Simulation summary

formula & symmetry & system & experimental value & method & calculated min. direct gap [eV] \\
\hline
ZnLi2GeSe4 & #121 & - & ZnLi2GeSe4 (monoclinic, Pc): band gap = 2.5 eV (approximate value) & r2SCAN meta-GGA & 1.707 \\
BaZrO3 & Imma & - & BaZrO3 (cubic perovskite, Pm-3m): smallest direct gap = 4.86 eV (UV-visible transmittance) & HSE06 hybrid DFT & 4.745 \\
TaBa2NO3 & #63 & - & - & SCAN & 1.356 \\
Hg3BeS2Se2 & #42 & - & - & TM & 0.423 \\
Cd6S5Se & #164 & - & - & HSE03 & 0.848 \\
BaHfSb2O8 & C2/m & - & - & GW (G0W0@HSE06) & 5.426 \\
weberite-type La3TaO7 & Cmcm & -2% uniaxial strain along [010] & unstrained La3TaO7 (orthorhombic weberite, Cmcm): band gap = 4.6 eV & HSE06 hybrid DFT & 5.035 \\
SnBi2PbO6 & #146 & - & - & HSE06 hybrid DFT & 3.545 \\